AgNbO₃ (silver niobate) [Pm3̄m]
functional: LDA
calculated minimum direct energy gap: 1.539 eV
measured: AgNbO3 (Pbcm): band gap 2.8 eV (polycrystal, UV-vis absorption)